Crystal  Symmetry  System  expt.  Theory  Result
rhombohedral Al4CoIr2La  R-3m, no. 166  point defect Fe_Ir, 1/8 substitution  -  HSE  density of states within about 0.4 eV of the Fermi level 0.322 states/eV per atom
hexagonal GaRuY  P-6m2, no. 187  neutral point defect V_Ga, 36-atom host supercell  -  r²SCAN  density of states within about 0.4 eV of the Fermi level 0.582 states/eV per atom
Hf5Zr3C8  P3m1  V substituting for Zr (site 2 of 3), 1 in 9  -  HSE  density of states within about 0.4 eV of the Fermi level 0.199 states/eV per atom
hexagonal MoNbSe2Te2  P-6m2, no. 187  -  -  LDA  density of states within about 0.4 eV of the Fermi level 0.622 states/eV per atom
CoAg2Cu  Pmm2  -  -  GGA-PBEsol  density of states within about 0.4 eV of the Fermi level 0.888 states/eV per atom; spin polarisation near the Fermi level -64.45 %; shear modulus (Hill average) 40.52 GPa; Young's modulus (Hill average) 111.3 GPa; largest spin moment on one atom 1.663 μB; Poisson's ratio (Hill average) 0.373
triclinic ordered TaW0.5Mo0.5Se4  P1, no. 1  neutral point defect W_Se (site 5 of 8), 24-atom host supercell  -  rVV10  density of states within about 0.4 eV of the Fermi level 0.378 states/eV per atom
tetragonal Co4PdTi5  P4/mmm, no. 123  -  -  GGA-PBEsol  density of states within about 0.4 eV of the Fermi level 1.140 states/eV per atom; spin polarisation near the Fermi level 13.95 %; largest spin moment on one atom 0.745 μB
tetragonal ordered Ba0.5Sr0.5FeO3  P4/mmm, no. 123  neutral point defect V_Ba, 40-atom host supercell  -  MS-B86bl  density of states within about 0.4 eV of the Fermi level 0.255 states/eV per atom; spin polarisation near the Fermi level -18.25 %; largest spin moment on one atom 3.175 μB
tetragonal Au4Cr  I4/m, no. 87  -  ordered moment = 3.2 μB (Au4X structure, for Cr, literature magnetic measurement)  GGA-PBEsol  density of states within about 0.4 eV of the Fermi level 0.610 states/eV per atom; spin polarisation near the Fermi level 47.94 %; largest spin moment on one atom 3.405 μB
NiAg6Zn  P4/mmm  -  -  r²SCAN  density of states within about 0.4 eV of the Fermi level 0.380 states/eV per atom
tetragonal CNiPtY2  P4/mmm, no. 123  point defect Pd_Ni, 1/6 substitution  -  r²SCAN  density of states within about 0.4 eV of the Fermi level 0.466 states/eV per atom
YZr2Zn9  C2/m  Ta substituting for Zr, 1 in 6  -  GGA-PBEsol  density of states within about 0.4 eV of the Fermi level 0.646 states/eV per atom
ThPt4Ge12  Im-3  neutral Th interstitial, 34-atom cell  -  SCAN+rVV10  density of states within about 0.4 eV of the Fermi level 0.348 states/eV per atom
La4SnSb2  I-42d  -  -  r2SCAN+D3(BJ)  density of states within about 0.4 eV of the Fermi level 0.851 states/eV per atom
orthorhombic BiNb4Sb3Zr4  Amm2, no. 38  -  -  r²SCAN  density of states within about 0.4 eV of the Fermi level 0.508 states/eV per atom; shear modulus (Hill average) 39.71 GPa; Young's modulus (Hill average) 108.0 GPa; energy of mixing from ZrNbSb and ZrNbBi in the I4/mmm structure 4.549 meV/atom; Poisson's ratio (Hill average) 0.360; longitudinal speed of sound in a polycrystal 4.642 km/s
cubic FeIr3  Pm-3m, no. 221  -  -  GGA-PBEsol  density of states within about 0.4 eV of the Fermi level 1.203 states/eV per atom; spin polarisation near the Fermi level 3.12 %
CaLaCd2  Fm-3m  Sc substituting for Ca, 25% Sc  -  r²SCAN  density of states within about 0.4 eV of the Fermi level 0.712 states/eV per atom
monoclinic Co4CuNi2Pt3  Cm, no. 8  -  -  GGA-PBEsol  density of states within about 0.4 eV of the Fermi level 1.103 states/eV per atom; spin polarisation near the Fermi level -55.79 %; largest spin moment on one atom 1.858 μB; energy of mixing from Co4Ni5Cu and Co4Pt5Cu in the Cm structure -30.62 meV/atom
Ca2IrSi  R3m  neutral Ir vacancy, 28-atom cell  -  HISS  density of states within about 0.4 eV of the Fermi level 0.576 states/eV per atom
PdRh3Ni  Cm  -  -  optPBE-vdW  density of states within about 0.4 eV of the Fermi level 1.661 states/eV per atom
hexagonal CaGeZn  P63/mmc, no. 194  -  -  r²SCAN  density of states within about 0.4 eV of the Fermi level 0.232 states/eV per atom
hexagonal BiPt2Sb  P-6m2, no. 187  neutral point defect V_Bi, 32-atom host supercell  -  r²SCAN  density of states within about 0.4 eV of the Fermi level 0.492 states/eV per atom
orthorhombic N7Nb4Ta3  Amm2, no. 38  -  -  HSE  density of states within about 0.4 eV of the Fermi level 0.033 states/eV per atom
monoclinic Al4Cu5Ni  Cm, no. 8  -  -  HSEsol  density of states within about 0.4 eV of the Fermi level 0.252 states/eV per atom